Simulation summary

Be5CN2 (space group R-3m) was studied in DFT (r2SCAN), where its computed smallest direct gap equals 5.00 eV.
bridgmanite (MgSiO3) (space group Pnma) was studied in AFQMC on cohesion (with the RPA's size correction), where its E_coh (AFQMC) equals 5.84 eV per atom and its relative correlation contribution to the cohesive energy equals 33 %.
IrO3F (space group Imma) was studied in r²SCAN+rVV10, where its E_form equals -0.75 eV per atom.
Li2NiMn3O8 (space group P4332) was studied in r²SCAN+U, where its calculated density equals 4.45 g cm⁻³ and its energy relative to competing phases equals -26 meV atom⁻¹.
Within DFT (r2SCAN), Na4Mn2Sc3RhO10 (space group Cm) is found to have a cell volume per atom of 11.4 Å³/atom.
Within DFT (r2SCAN), Co2NiCu6 (space group P-3m1) (remark: the magnetic order is undecided) is found to have a net spin moment of 0.00 μB per atom.
Within DFT (r2SCAN), Cr2CN (space group C2/m) is found to have a calculated density of 6.08 g cm⁻³, an energy relative to competing phases of 143 meV atom⁻¹, a cohesive energy of the solid of 5.13 eV per atom and a D(EF) of 0.65 per eV per atom.
Within r²SCAN+U+rVV10, MnSnVO6 (space group Pbcn) is found to have a calculated density of 5.61 g cm⁻³, an energy relative to competing phases of 55 meV atom⁻¹ and a D(EF) of 0.05 per eV per atom.
ZrMnAu2 (space group P63/mmc) was studied in DFT (r2SCAN), where its maximum local moment m_max equals 4.20 μB, its magnetization equals 0.00 T, its magnitude of the spin polarization at the Fermi level equals 0.00 % and its E(lowest non-FM order) − E(FM) equals -41 meV per magnetic atom.
Within DFT (r2SCAN), the (110) surface of Mn3Cu2 (space group I4/mmm) is found to have a surface energy per unit area of 1.61 J/m2.
As measured, Ge (4-coordinated, Fd-3m) has a bulk modulus of 75 GPa. hexagonal-diamond Ge (space group P63/mmc) was studied in DFT (r2SCAN), where its bulk elastic modulus equals 71 GPa.
MnZrGeN3 (space group P-1) was studied in DFT (r2SCAN), where its E_form equals -0.80 eV per atom.
Within r²SCAN+rVV10, Rh3SbTe5 (space group Pmn21) is found to have a calculated density of 8.38 g cm⁻³, an energy relative to competing phases of 36 meV atom⁻¹, a cohesive energy of the solid of 4.12 eV per atom and a D(EF) of 0.56 per eV per atom.
FeNbTe2 (space group Pmna) was studied in r²SCAN+rVV10 (remark: the magnetic order is undecided), where its net spin moment equals 0.52 μB per atom.
Fr2HgO2 (space group I4/mmm) was studied in DFT (r2SCAN), where its net spin moment equals 0.00 μB per atom.
Within DFT (r2SCAN), CsInO2 (space group I-42d) is found to have a shear modulus of 18 GPa and an E-modulus of 48 GPa.
Ti3VN4 (space group Pm-3m) was studied in DFT (r2SCAN), where its shear modulus equals 202 GPa and its E-modulus equals 491 GPa.
Within DFT (r2SCAN), the (203) surface of Be3SiB2 (space group P42/nmc) is found to have a surface energy per unit area of 1.61 J/m2.
YC (space group P-6m2) was studied in r²SCAN+rVV10, where its computed VBM–CBM gap equals 0.00 eV.
ordered Hg0.5Cd0.5S (space group P-4m2) was studied in r²SCAN+rVV10, where its cell volume per atom equals 25.3 Å³/atom.
The (103) surface of VCoAl2 (space group P4/mmm) was studied in DFT (r2SCAN), where its surface energy per unit area equals 2.19 J/m2.
NaAg2Cu2Fe5Se10 (space group P222) was studied in DFT (r2SCAN), where its maximum local moment m_max equals 3.34 μB, its magnetization equals 0.00 T and its E(lowest non-FM order) − E(FM) equals -447 meV per magnetic atom.
TaRhZn (space group P4/mmm) was studied in DFT (r2SCAN), where its E_form equals -0.45 eV per atom.
Measurements on MgFe2O4 (Fd-3m) find a bulk modulus of 170.5 GPa (spinel, 300 K, powder XRD equation of state). Within r²SCAN+U, MgFe2O4 (space group Fd-3m) is found to have a bulk elastic modulus of 174 GPa.
Al11As7Te6 (space group F-43m) was studied in hybrid DFT (HSE06), where its net spin moment equals 0.00 μB per atom.
Pd7B3 (space group P63mc) was studied in DFT (r2SCAN), where its shear modulus equals 56 GPa and its E-modulus equals 152 GPa.
ZrB3 (space group P-3m1) was studied in DFT (r2SCAN), where its cell volume per atom equals 9.9 Å³/atom.
Within DFT (r2SCAN), Ti3Mo (space group Fm-3m) is found to have a maximum local moment m_max of 1.08 μB, a magnetization of 0.47 T and a magnitude of the spin polarization at the Fermi level of 18 %.
The (105) surface of TaNb3Be4B4 (space group Pmm2) was studied in DFT (r2SCAN), where its surface energy per unit area equals 3.71 J/m2.
The (0001) surface of Cr2GeB (space group P63/mmc) was studied in DFT (r2SCAN), where its electron work function equals 5.00 eV.
When LaCuO3 (P4/mmm) is measured, the volume is 11.59 Å³/atom (diffraction). LaCuO3 (space group Fd-3m) was studied in r²SCAN+U, where its cell volume per atom equals 13.2 Å³/atom.
Ni3Pd13Te2 (space group P321) was studied in DFT (r2SCAN), where its bulk elastic modulus equals 156 GPa.